Simulation summary

With DFT-PBEsol, we obtain for Sr$_{2}$HfZrO$_{6}$ (I4/m, No. 87) (remark: without LO-TO splitting) a highest zone-center phonon of 813 cm-1.

With DFT-PBEsol, we obtain for BaCaVO$_{4}$ (I4mm, No. 107) (-1.5% biaxial strain in the (100) plane) a spin polarisation near the Fermi level of 83.34 %, a largest spin moment on one atom of 0.724 μB, an energy relative to the unstrained cell of 4.583 meV/atom and a mean in-plane stress, positive in tension of -3.583 GPa.

Calculations on BaAl$_{2}$SnO$_{6}$ (P4/mmm, No. 123) with MACE-MPA-0 (machine-learned potential) yield a lowest optical phonon at the zone centre (negative if imaginary) of -165.7 cm⁻¹.

With PBE+D3(BJ), we obtain for Sr$_{4}$As$_{2}$O (I4/mmm, No. 139) (+3% uniaxial strain along [110]) an energy relative to the unstrained cell of 5.880 meV/atom and a uniaxial stress, positive in tension of 2.310 GPa.

Calculations on Sn$_{5}$GeSi$_{10}$ (P2, No. 3) (-1% biaxial strain in the (100) plane) with hybrid DFT (HSE06) yield a calculated band gap of 0.53 eV.

Calculations on ZrSn$_{3}$C$_{4}$ (P$\bar{4}$3m, No. 215) (+1% uniaxial strain along [001]) with DFT-PBEsol yield a density of 6.384 g/cm³, a mean distance to the nearest neighbour of 2.184 Å, a shortest distance from C to its first shell of neighbours of 2.180 Å, a longest distance from C to its first shell of neighbours of 2.191 Å and a mean transverse strain of -0.357 %.

Calculations on chromium disilicide (P6$_{4}$22, No. 181) (-1.5% biaxial strain in the (0001) plane) with SevenNet-0 (machine-learned potential) yield an energy relative to the unstrained cell of 4.901 meV/atom and a mean in-plane stress, positive in tension of -4.667 GPa.

Calculations on CoPt2Ni (Pmmm) with DFT (LDA) yield a density of states within about 0.2 eV of the Fermi level of 1.284 states/eV per atom, a mean Fermi velocity of 2.996 10⁵ m/s, a spin polarisation near the Fermi level of -33.85 % and a largest spin moment on one atom of 1.804 μB.

With BLYP+U, we obtain for MnBiS$_{2}$Cl (C2/m, No. 12) an electron effective mass of 0.47 m_e.

With DFT-PBE, we obtain for Al$_{4}$As$_{3}$Sb (Cm, No. 8) a calculated band gap of 1.03 eV.

Measurements on unstrained MgSiN2 (wurtzite-derived orthorhombic, Pna21) find a highest zone-centre phonon of 1026 cm⁻¹ (powder, Raman). With PET-OMAD-S+D3(BJ) (machine-learned potential), we obtain for chalcopyrite magnesium silicon nitride (+3% uniaxial strain along [110], other dimensions held) (remark: without LO-TO splitting) a highest zone-center phonon of 848 cm-1.

With hybrid DFT (HSE06), we obtain for HfZr$_{2}$TiO$_{8}$ (C222, No. 21) (+4.5% shear strain between [010] and [100]) a calculated smallest direct gap of 4.633 eV.

With MACE-MPA-0 (machine-learned potential), we obtain for YSc$_{4}$AlN$_{6}$ (P4mm, No. 99) (-1% biaxial strain in the (001) plane) a volume of 11.8 Å³/atom.

With MACE-MPA-0+D3(BJ) (machine-learned potential), we obtain for Bi3Sb5 (R3m) a volume of 31.8 Å³/atom.

Calculations on GeSiO4 (P21/c) (+0.5% uniaxial strain along [010]) with DFT-PBEsol yield a hole mass (harmonic mean over directions) of 1.278 m_e, an energy relative to the unstrained cell of 0.150 meV/atom and a uniaxial stress, positive in tension of 1.223 GPa.

With DFT (r2SCAN), we obtain for ferroelectric orthorhombic hafnium oxide (remark: doubtful: it includes the strain energy of another functional's geometry) an energy relative to the P21/c structure of 20.69 meV/atom.

With PET-OMAD-S (machine-learned potential), we obtain for Pb3Si3C4Ge2 (P3m1) (at 20 GPa) a volume of 14.8 Å³/atom.

Experimentally, unstrained HgBr (I4/mmm) has a volume of 30.00 Å³/atom (diffraction). With MACE-MPA-0+D3(BJ) (machine-learned potential), we obtain for HgBr (I4/mmm) (-0.8% uniaxial strain along [100]) a volume of 31.5 Å³/atom.

Calculations on In$_{3}$P$_{2}$As (Imm2, No. 44) with DFT-PBE yield a longest distance from P to its first shell of neighbours of 2.592 Å.

Experiment gives TiCo (Pm-3m) a formation enthalpy of -82.6 kJ/mol (298 K, direct synthesis calorimetry). With DFT (LDA), we obtain for B2 TiCo (remark: doubtful) a formation energy of -0.43 eV/atom.

Calculations on TaWCN (Pmm2) (-2% biaxial strain in the (001) plane) with DFT-PBEsol yield a lattice constant a of 2.791 Å, a lattice constant b of 2.862 Å, a lattice constant c of 5.114 Å, a density of 15.89 g/cm³, a mean distance to the nearest neighbour of 2.174 Å and a shortest distance from Ta to its first shell of neighbours of 2.180 Å.

In the lab, SnO2 (P42/mnm) shows a band gap of 3.47 eV (298 K). With PBEsol0, we obtain for tin dioxide (P3$_{1}$21, No. 152) a calculated band gap of 3.99 eV.

With DFT-PBE, we obtain for Ni$_{6}$BSi$_{2}$ (P$\bar{6}$2m, No. 189) a formation energy of -0.48 eV/atom.

Calculations on tetragonal strontium titanate (-2.4% biaxial strain in the (001) plane) with DFT-PBE yield a strain normal to the (001) plane of 1.869 %.